Q: What does PBE give for hexagonal HgF2 (mercuric fluoride) (P63/mmc, no. 194)?
A: The V/N is 13.8 A^3/atom.
Experiment gives HgF2 (Fm-3m) a volume of 14.17 Å³/atom (diffraction).

Q: What does r2SCAN give for cubic GeMnO6Sr2 (Fm-3m, no. 225)?
A: The V/N is 11.0 A^3/atom.

Task: estimate the PBE result for cubic ordered Cs0.25Rb0.75Au (Pm-3m, no. 221).
Answer: formation enthalpy -0.27 eV per atom

Q: What does r2SCAN give for monoclinic Cu2La2O5 (C2/c, no. 15)?
A: The maximum magnetic moment on an individual atom is 0.52 μB and the saturation magnetisation μ_0M_s is 0.00 T.

Q: What does r2SCAN+rVV10 give for rhombohedral Cl6CuFe (R3, no. 146)?
A: The net magnetic moment μ is 0.00 Bohr magnetons per atom.

Q: What does r2SCAN+rVV10 give for rhombohedral AsSbSe3 (R3m, no. 160)?
A: The mass per unit volume is 5.75 g/cm³ and the E_coh is 2.96 eV per atom.

Task: estimate the r2SCAN+U result for monoclinic Cl6Li3Mn (C2, no. 5).
Answer: V/N 20.4 A^3/atom

Q: What does r2SCAN+rVV10 give for triclinic AsH3O4 (P1, no. 1) (ISPIN = 1)?
A: The formation enthalpy is -1.15 eV per atom.
In experiments on AsH3O4 (phase not stated), the formation enthalpy is -906.3 kJ/mol (298 K).

Q: What does r2SCAN+U+rVV10 give for monoclinic Cr2F5 (chromium(II,III) fluoride) (C2/c, no. 15)?
A: The net magnetic moment μ is 0.00 Bohr magnetons per atom.

Task: estimate the r2SCAN result for tetragonal Co2NbSi2 (I4/mmm, no. 139).
Answer: mass per unit volume 7.05 g/cm³, decomposition energy (negative if stable) 121 meV per atom, E_coh 5.53 eV per atom and total density of states (TDOS) at EF 0.43 per eV per atom

Q: What does HSE06 give for trigonal As4Pt3Th3 (P3m1, no. 156)?
A: The theoretical band gap Eg is 0.00 eV.

Q: What does HSE06 give for orthorhombic CoCs2O3 (Cmcm, no. 63)?
A: The net magnetic moment μ is 0.00 Bohr magnetons per atom.

Task: estimate the r2SCAN result for CaCu4Au (F-43m).
Answer: formation enthalpy -0.21 eV per atom

Task: estimate the HSEsol result for orthorhombic AlIn2P3 (Cmc21, no. 36).
Answer: theoretical band gap Eg 2.29 eV

Task: estimate the HSE06 result for cubic Li3O4Ru (I-43m, no. 217).
Answer: theoretical band gap Eg 2.71 eV

Task: estimate the r2SCAN result for rhombohedral AlMn2O6Sb (R3, no. 146).
Answer: V/N 10.9 A^3/atom

Q: What does r2SCAN+U give for triclinic Cs3NiO6 (P1, no. 1)?
A: The V/N is 23.0 A^3/atom.

Q: What does r2SCAN+rVV10 give for tetragonal Bi2Cl7Cs9Mn2 (I4/mmm, no. 139)?
A: The theoretical smallest direct gap is 0.86 eV.

Q: What does r2SCAN give for HgCr2Se4 (P63mc)?
A: The V/N is 22.3 A^3/atom.

Task: estimate the r2SCAN result for a neutral Li vacancy in LiMo3AsS5 (Cm).
Answer: energy to create a vacancy of the most electropositive constituent 2.45 eV and change in net magnetic moment per vacancy 0.00 μB

Task: estimate the r2SCAN+rVV10 result for KNaO (P4/nmm).
Answer: V/N 15.9 A^3/atom

Q: What does r2SCAN give for KPt2Si2 (I4/mmm)?
A: The mass per unit volume is 8.30 g/cm³, the E_coh is 4.82 eV per atom and the total density of states (TDOS) at EF is 0.354 per eV per atom.

Task: estimate the r2SCAN result for CsNdCdTe3 (Cmcm).
Answer: mass per unit volume 5.36 g/cm³ and decomposition energy (negative if stable) -19 meV per atom
As measured, it has a density of 5.596 g/cm³ (orthorhombic, X-ray density).

Q: What does r2SCAN give for tetragonal As3CsZn4 (P4/mmm, no. 123)?
A: The V/N is 23.3 A^3/atom.
When it is measured, the volume is 23.08 Å³/atom (200 K, diffraction).

Task: estimate the PBE result for cubic BaO3V (Pm-3m, no. 221).
Answer: V/N 12.3 A^3/atom

Task: estimate the r2SCAN result for rhombohedral InO3Sc (R-3, no. 148).
Answer: net magnetic moment μ 0.00 Bohr magnetons per atom

Q: What does r2SCAN give for CsAuO2 (I-42d)?
A: The electronic contribution to the dielectric constant from r2SCAN is 3.16.

Task: estimate the r2SCAN result for trigonal CuGa6Pd2 (P-3m1, no. 164).
Answer: formation enthalpy -0.33 eV per atom

Q: What does r2SCAN+U give for orthorhombic Cr3F7 (Cmmm, no. 65)?
A: The theoretical smallest direct gap is 2.52 eV.

Q: What does r2SCAN+D4 give for tetragonal Cl3LuO3Y2 (P4/nmm, no. 129)?
A: The mass per unit volume is 5.69 g/cm³.

Q: What does r2SCAN+U give for triclinic FeO5PV (P-1, no. 2)?
A: The formation enthalpy is -2.33 eV per atom.

Task: estimate the PBE+U result for Mn3VO4 (Pm-3m).
Answer: V/N 11.2 A^3/atom